Simulation summary

| Crystal | Space group | System | Method | Remark | Result | lab value |
|---|---|---|---|---|---|---|
| Li2ZrWO6 | R3 | -3% biaxial strain in the (0001) plane | DFT-PBE | - | atomic volume 10.6 Å³/atom | - |
| NbSnSSe3 | P3m1 | - | SevenNet-l3i5 (machine-learned potential) | doubtful: it includes the strain energy of another functional's geometry | E_f -0.45 eV atom⁻¹ | - |
| ScYAlN3 | Imm2 | - | DFT-PBE | doubtful: it includes the strain energy of another functional's geometry | E_f -1.40 eV atom⁻¹ | - |
| PtMg2 | Fm-3m | - | DFT-PBE | - | E_f -0.63 eV atom⁻¹ | PtMg2 (I4/mcm): formation enthalpy = -195.6 kJ/mol (powder, 298 K, solution calorimetry in tin) |
| VN | P6_3/mmc | - | DFT-PBEsol | - | atomic volume 8.4 Å³/atom | VN (Fm-3m): volume = 8.79 Å³/atom (diffraction) |
| GeSi2O6 | C2 | +1.2% uniaxial strain along [001] | DFT (LDA) | - | CBM effective mass 0.59 m₀ | - |
| CdFeO2 | P4/mmm | at 3 GPa | MACE-MPA-0 (machine-learned potential) | - | atomic volume 12.4 Å³/atom | - |
| Hf2CN | C2/m | -2% uniaxial strain along [100] | DFT-PBEsol | - | lattice parameter along the a axis 10.46 Å; cell parameter along the b axis 3.239 Å; lattice constant c 9.128 Å; crystal density 13.58 g/cc; average nearest-neighbor distance ⟨dNN⟩ 2.241 Å; shortest C–neighbor distance in the first coordination shell 2.217 Å | - |
| MnPSe3 | C2/m | - | LDA+U | - | net magnetization 0.00 Bohr magnetons per atom | - |
| MnCoSi | Pnma | - | DFT (LDA) | - | crystal density 7.240 g/cc; average nearest-neighbor distance ⟨dNN⟩ 2.269 Å; lattice parameter along the a axis 5.495 Å; cell parameter along the b axis 3.550 Å; lattice constant c 6.676 Å; ⟨dNN⟩ (Mn site, 16-fold coordination) 2.698 Å | a = 5.819, b = 3.691, c = 6.853 Å (diffraction, on the paper's own axes) |
| CuZnO2 | P3m1 | - | DFT-PBEsol | - | crystal density 5.813 g/cc; average nearest-neighbor distance ⟨dNN⟩ 1.947 Å; lattice parameter along the a axis 3.180 Å; lattice constant c 15.74 Å; ⟨dNN⟩ (Cu site, 4-fold coordination) 1.947 Å | - |
| Ba3AlAs3 | Cmce | - | PBE+D3(BJ) | - | directionally averaged hole effective mass (harmonic mean) 0.745 m₀ | - |
| anatase HfO2 | I4_1/amd | +0.5% biaxial strain in the (001) plane | DFT-r2SCAN | - | E(ε) − E(0) 0.605 meV/atom; average in-plane stress (σxx + σyy)/2 (tensile > 0) 1.534 GPa | - |
| NiAs-type VS | - | - | DFT (LDA) | - | DOS near EF (about ±0.2 eV) 0.778 states/eV per atom; Fermi-surface average of vF 3.447 10⁵ m/s | - |
| Zr3TiO8 | I-42m | +2% biaxial strain in the (001) plane | DFT-PBE | - | lattice parameter along the a axis 5.171 Å; lattice constant c 10.43 Å; crystal density 5.351 g/cc; average nearest-neighbor distance ⟨dNN⟩ 2.009 Å; shortest O–neighbor distance in the first coordination shell 1.870 Å; maximum first-shell O–neighbour separation r_max 2.230 Å | - |
| PdNiGe | P4/nmm | +1.5% biaxial strain in the (001) plane | DFT-PBE | - | DOS near EF (about ±0.2 eV) 0.187 states/eV per atom; E(ε) − E(0) 4.423 meV/atom; average in-plane stress (σxx + σyy)/2 (tensile > 0) 3.300 GPa | - |